Simulation summary

Calculations on the (100) surface of BaRuIrAs2 in I-4m2 (4.1 Å film) with r2SCAN+SOC (remark: doubtful: it includes the strain energy of another functional's geometry) yield a γ_surf of 1.17 J/m².
Calculations on a substitutional Si impurity at the O site (Si_O) in rock salt quicklime in Fm3̄m, no. 225 (1 out of 16) with DFT-PBEsol (remark: doubtful) yield a calculated largest energy gap near the Fermi level of 1.307 eV. As measured, undoped CaO (Fm-3m) has a band gap of 7.0 eV.
Calculations on a neutral Si-site vacancy (V_Si) (site 6 of 8) in GeSi₄C₂ in Cm, no. 8 (42 atoms/cell) with DFT-r2SCAN (remark: doubtful: the result may have an error that comes from the set-up or the analysis) yield a mean radial displacement of the defect's first coordination shell (positive outward) of 0.180 angstrom.
With DFT-PBEsol, we obtain for Co2Ni in I41/amd a magnetic moment per atom of 1.29 μ_B/atom.
With DFT-r2SCAN, we obtain for Mg3La3Ir2Au in P-62m a D(E) averaged from about 0.2 eV below to about 0.2 eV above EF of 0.679 states/eV per atom.
Calculations on a sheet of NbSeSI2 in P-1 (2 layers) with HSE06+D3 yield an energy of cleavage of 0.19 J/m².
Calculations on a neutral S interstitial in MnSnIn4S8 in R3m (28-atom cell) with DFT-PBEsol (remark: not the ground state) yield a D(E) averaged from about 0.4 eV below to about 0.4 eV above EF of 0.251 states/eV per atom, an electron spin polarization in an energy window around EF of -67.33 %, a net spin magnetization integrated over the cell of 4.046 Bohr magnetons and a maximum local spin moment of 2.251 Bohr magnetons.
Calculations on a substitutional B impurity at the Si site (B_Si) (site 4 of 6) in Sn₂Ge₂Si₃ in Cm, no. 8 (1 out of 18) with DFT-r2SCAN yield a calculated HOMO-LUMO energy gap ΔEHL of 0.000 eV.
Calculations on the (010) facet of Cu₂NiRh in C2/m, no. 12 (t_film = 7.7 Å) with DFT-PBEsol yield a mean NN distance of 2.446 angstrom, a film thickness measured between the outermost atomic centers of 6.283 angstrom and a shortest interatomic contact of 2.386 angstrom.
With DFT-r2SCAN, we obtain for a thin film exposing the (100) face of Fe₁₀Si (roughly 10 Å in thickness, outermost Fe sites occupied by Ni) a magnetic moment per atom of 2.20 μ_B/atom.
With DFT (LDA), we obtain for the (110) facet of HfKO₃ in C2/c, no. 15 (t_film = 7.7 Å) (remark: doubtful: it includes the strain energy of another functional's geometry) a γ_surf of 0.34 J/m².
With DFT-r2SCAN, we obtain for the (010) surface of Pt3S4Te2 in C2/m (11.3 Å film) a D(E) averaged from about 0.2 eV below to about 0.2 eV above EF of 0.385 states/eV per atom.
Calculations on a substitutional In impurity at the Ti site (In_Ti) in Pd₂Ti in I4/mmm, no. 139 (1 out of 9) with r2SCAN+D3(BJ)-ATM yield a D(E) averaged from about 0.4 eV below to about 0.4 eV above EF of 0.584 states/eV per atom.
With DFT-HSE06, we obtain for a substitutional Pb impurity at the Pt site (Pb_Pt) in L11 CuPt (1 out of 16) a ΔE_sub of 1.07 eV.
Calculations on neutral antisite Sb on the As sublattice (Sb_As) (site 2 of 2) in Al₄Ga₃As₂Sb₅ in P1, no. 1 (pure-element reservoirs, 28-atom supercell) with DFT-PBEsol yield an E_form of 0.45 eV.
With r2SCAN+rVV10, we obtain for a neutral Pt vacancy in ZrPtSe2Te2 in P-3m1 (24-atom cell) a mean radial displacement of the defect's first coordination shell (positive outward) of -0.103 angstrom and a largest displacement of a host atom of 0.715 angstrom.
With DFT-r2SCAN, we obtain for a substitutional Cu impurity at the Nb site (Cu_Nb) in fergusonite gadolinium niobate (doped with 25% copper) a net spin magnetization integrated over the cell of 28 Bohr magnetons and a maximum local spin moment of 6.923 Bohr magnetons.
With DFT (LDA), we obtain for the (100) facet of GaCsSe₂ in C2/c, no. 15 (t_film = 10.5 Å) an E_vac − E_VBM of 4.77 eV.
Calculations on the (110) facet of CoMoGe₄ in Pmc2₁, no. 26 (t_film = 9.5 Å) with HISS yield a D(E) averaged from about 0.2 eV below to about 0.2 eV above EF of 0.300 states/eV per atom.
With DFT-HSE06, we obtain for a substitutional B impurity at the Si site (B_Si) (site 1 of 2) in two-layer pseudowollastonite (calcium metasilicate) in C2/c, no. 15 (1 out of 6) a unit cell dimension a of 11.94 angstrom, a b-axis lattice constant of 6.884 angstrom, a c lattice constant of 10.28 angstrom, an average distance from the dopant site to its 4 nearest neighbors of 1.456 angstrom and a per-atom volume change ΔV/V0 of -1.818 %.
With SCAN+rVV10, we obtain for SnCoNa₂O₄ in P2/m, no. 10 a maximum local spin moment of 2.666 Bohr magnetons.
Calculations on HfTeHI in R3m, no. 160 with r2SCAN+D3(BJ) yield a hole conductivity effective mass (directional harmonic mean) of 0.602 m₀.
Calculations on a neutral Cu-on-Ni antisite in NiCu3 in I4/mmm (32-atom cell) with HSE03 yield a D(E) averaged from about 0.4 eV below to about 0.4 eV above EF of 0.293 states/eV per atom.
Calculations on Fe3CoPt2Ni6 in Pm with DFT-PBEsol yield a calculated band gap Eg of 0.00 eV.
Calculations on TaW2MoSe8 in Cm with OFR2 (remark: doubtful: it includes the strain energy of another functional's geometry) yield a heat of formation of -0.70 eV/atom.
Calculations on a neutral Ag-site vacancy (V_Ag) (site 5 of 7) in SnGaAg₁₄ in Amm2, no. 38 (32 atoms/cell) with DFT-PBEsol yield a D(E) averaged from about 0.4 eV below to about 0.4 eV above EF of 0.301 states/eV per atom.
Calculations on the (001) surface of BaSr2Pd in Cmcm (20.7 Å film) with r2SCAN+SOC yield a γ_surf of 0.35 J/m².
Calculations on a neutral As-site vacancy (V_As) (site 1 of 4) in Ga₃PAs₂ in Pm, no. 6 (pure-element reservoirs, 24-atom supercell) with PET-MAD-S 1.6 (machine-learned potential) yield an E_form of 3.50 eV.
Calculations on a substitutional W impurity at the Mn site (W_Mn) in manganese aluminum boride MAB phase (1 out of 10) with DFT (LDA) (remark: doubtful: it includes the strain energy of another functional's geometry) yield a ΔE_sub of 1.03 eV.
Calculations on the (010) facet of iridium monosilicide (IrSi) in P2₁/c, no. 14 (t_film = 6.8 Å) with HISS yield a work function of 4.91 eV. In the lab, IrSi (Pnma) shows a work function of 5.08 eV (photoemission in UHV).
With DFT-PBEsol, we obtain for a thin film exposing the (110) face of PdPt₃Hf₂ (roughly 7 Å in thickness, outermost Pd sites occupied by Au) (remark: doubtful) a D(E) averaged from about 0.2 eV below to about 0.2 eV above EF of 0.491 states/eV per atom.
Calculations on the (100) facet of Sn₂Ag₃Au₄ in C2/m, no. 12 (t_film = 17.5 Å) with DFT-HSE06 yield a D(E) averaged from about 0.2 eV below to about 0.2 eV above EF of 0.274 states/eV per atom.